Compound & Space group & System & Method & Average volume per atom [A^3/atom] & measured \\
\hline
kesterite SnZnCu2S4 & - & +2.4% (001) biaxial strain & PET-OMAD-S (machine-learned potential) & 19.7 & unstrained SnZnCu2S4 (I-4): volume = 20.02 Å³/atom (293 K, diffraction) \\
GeSi5N8 & No. 216 & +0.8% [111] uniaxial strain & GFN1-xTB (tight binding) & 9.3 & - \\
Sn2SeS3 & No. 166 & +1.2% (0001) biaxial strain & DFT (PBEsol) & 24.4 & - \\
Na5NCl2 & R-3m & - & r2SCAN meta-GGA & 20.8 & - \\
InPd2Gd & No. 71 & - & HISS & 19.8 & InPd2Gd (Fm-3m): volume = 19.27 Å³/atom (diffraction) \\
γ-Sr2GeSe4 & - & - & PBEsol+D3(BJ) & 26.7 & volume = 28.70 Å³/atom (diffraction) \\
AlInP2 & No. 115 & +2% (001) biaxial strain & AM05 & 23.2 & - \\
Sc2CSb & No. 194 & - & HISS & 17.8 & - \\
SnHgAg2S2Te2 & No. 42 & - & HSE06 hybrid DFT & 29.3 & - \\
SnAlMn & No. 107 & - & DFT-LDA & 14.6 & - \\
InSc7O12 & No. 6 & - & DFT (PBEsol) & 10.4 & - \\
Rh2CuSn & I4/mmm & - & optPBE-vdW & 15.2 & Rh2CuSn (Fm-3m): volume = 14.51 Å³/atom (diffraction) \\
Ge4RuP4 & No. 1 & +3% (001) biaxial strain & vdW-DF3-opt2 & 18.9 & - \\
SnCaO2S & No. 99 & - & DFT (PBEsol) & 16.9 & - \\
Hf4N & No. 65 & - & DFT-LDA & 17.6 & - \\
GaCuO2 & C2/m & - & vdW-DF-cx & 11.2 & GaCuO2 (R-3m): volume = 11.32 Å³/atom (diffraction) \\
Al3InN3As & No. 156 & - & HSE06 hybrid DFT & 14.2 & - \\
Ag5Cu & P4/mmm & - & r2SCAN meta-GGA & 16.3 & - \\
Sc2NbVO7 & Cm & - & PET-OMat-S (machine-learned potential) & 14.1 & - \\
Ag3NbTa & No. 63 & - & r2SCAN meta-GGA & 17.3 & - \\
CuLaO2 & No. 194 & - & HISS & 18.0 & CuLaO2 (R-3m): volume = 18.10 Å³/atom (diffraction) \\
SnAg5 & No. 155 & - & r2SCAN meta-GGA & 18.2 & - \\
Si3C & No. 31 & -1% (100) biaxial strain & GFN1-xTB (tight binding) & 15.9 & - \\
NiPt2CoSi2 & No. 160 & -0.75% (0001) biaxial strain & SCAN+rVV10 & 13.2 & - \\